Calculated properties

Crystal; Space group; Case; Functional; Remark; Result; expt.
trigonal KNaCu₂Te₂; P-3m1, trigonal; -; TASK; -; hole effective mass mh* harmonically averaged over directions 0.266 m₀; -
monoclinic Pb₂Sn₂TeSSe₂; Cm, monoclinic; 1 + 1 superlattice; rev-vdW-DF2; doubtful; hole effective mass mh* harmonically averaged over directions 0.174 m₀; -
cubic LiLuPdSi; F-43m, cubic; -; r2SCAN; -; hole effective mass mh* harmonically averaged over directions 0.224 m₀; -
KCuC2; P4/mmm; -; HSE06; -; hole effective mass mh* harmonically averaged over directions 1.049 m₀; -
orthorhombic Ga₂In₂PAs₃; Pmm2, orthorhombic; -; TASK; -; hole effective mass mh* harmonically averaged over directions 0.144 m₀; -
triclinic RbHSO₃; P-1, triclinic; -; PBEsol; doubtful; hole effective mass mh* harmonically averaged over directions 4.490 m₀; -
tetragonal MgSiAsP; P-4, tetragonal; 2 + 2 superlattice; r2SCAN; -; hole effective mass mh* harmonically averaged over directions 0.321 m₀; -
monoclinic Ir₂Sn₂SeS; Pc, monoclinic; 2 + 2 superlattice; r2SCAN; doubtful; hole effective mass mh* harmonically averaged over directions 0.334 m₀; -
orthorhombic BeMgCdSSe₂; Pmm2, orthorhombic; 1 + 1 superlattice; mBJ; doubtful; hole effective mass mh* harmonically averaged over directions 0.715 m₀; -
tetragonal Rb₂AgAuC₄; P-4m2, tetragonal; 2 + 2 superlattice; r2SCAN; -; hole effective mass mh* harmonically averaged over directions 0.799 m₀; -
K2Na2PoTe; P4/nmm; 2 + 2 superlattice; r2SCAN; -; "hole effective mass mh* harmonically averaged over directions 0.754 m₀; median optical excitation energy 5.019 eV"; -
perovskite-type RbNbO3; Amm2; -; LMBJ; doubtful; hole effective mass mh* harmonically averaged over directions 1.971 m₀; -
rhombohedral Y₂CSe; R3m, rhombohedral; -; r2SCAN; -; hole effective mass mh* harmonically averaged over directions 0.602 m₀; -
rhombohedral Cs₂LuScTe₄; R-3m, rhombohedral; 1 + 1 superlattice; HSE06; -; hole effective mass mh* harmonically averaged over directions 0.325 m₀; -
monoclinic Sr₂Sb₂O₄BrCl; Pm, monoclinic; 1 + 1 superlattice; HSE06; -; hole effective mass mh* harmonically averaged over directions 1.173 m₀; -
tetragonal KAu₂As; I-42d, tetragonal; -; PBEsol; -; hole effective mass mh* harmonically averaged over directions 0.179 m₀; -
monoclinic K₂CAs₂; C2/m, monoclinic; -; PBEsol; -; hole effective mass mh* harmonically averaged over directions 1.021 m₀; -
tetragonal indium phosphide; P4₂/mnm, tetragonal; -; HSE06; -; hole effective mass mh* harmonically averaged over directions 0.254 m₀; InP (F-43m): hole mass 0.64 m_e (density-of-states)
trigonal NaLiSc₂S₄; P3m1, trigonal; 2 + 2 superlattice; PBEsol; -; "hole effective mass mh* harmonically averaged over directions 0.491 m₀; median optical excitation energy 4.902 eV"; -
orthorhombic indium monoselenide; Pnnm, orthorhombic; -; HSE06; -; "hole effective mass mh* harmonically averaged over directions 0.457 m₀; median optical excitation energy 4.247 eV"; InSe (3-layer polytype, R3m): hole mass 0.73 m_e (in the basal plane, photoluminescence of acceptor levels)
orthorhombic potassium niobate; -; -; HSE06; doubtful; hole effective mass mh* harmonically averaged over directions 1.532 m₀; -
rhombohedral magnesium cyanamide; R-3m, rhombohedral; -; r2SCAN; -; hole effective mass mh* harmonically averaged over directions 1.167 m₀; -
monoclinic K₂InGaS₄; C2, monoclinic; 1 + 1 superlattice; PBEsol; -; hole effective mass mh* harmonically averaged over directions 0.850 m₀; -
tetragonal CeSnO₄; P4/nmm, tetragonal; 2 + 2 superlattice; MS-PBEl; -; hole effective mass mh* harmonically averaged over directions 1.349 m₀; -